CaIr$_{2}$SiGe in I4mm, (100)-plane biaxial strain: +2% by MS1 => V/N 17.6 Å^3/atom
β-MoB in Cmcm, +0.8% biaxial strain in the (001) plane by MACE-MPA-0 (machine-learned potential) => V/N 10.5 Å^3/atom; vs experiment: unstrained MoB (I41/amd): volume 10.23 Å³/atom (diffraction)
1T-NbSe2 in P-3m1, at 4 GPa by BEEF-vdW => V/N 21.0 Å^3/atom; vs experiment: NbSe2 (P-6m2) at ambient pressure: volume 22.24 Å³/atom (diffraction)
TaWB$_{2}$ in C2 by HSE => V/N 10.7 Å^3/atom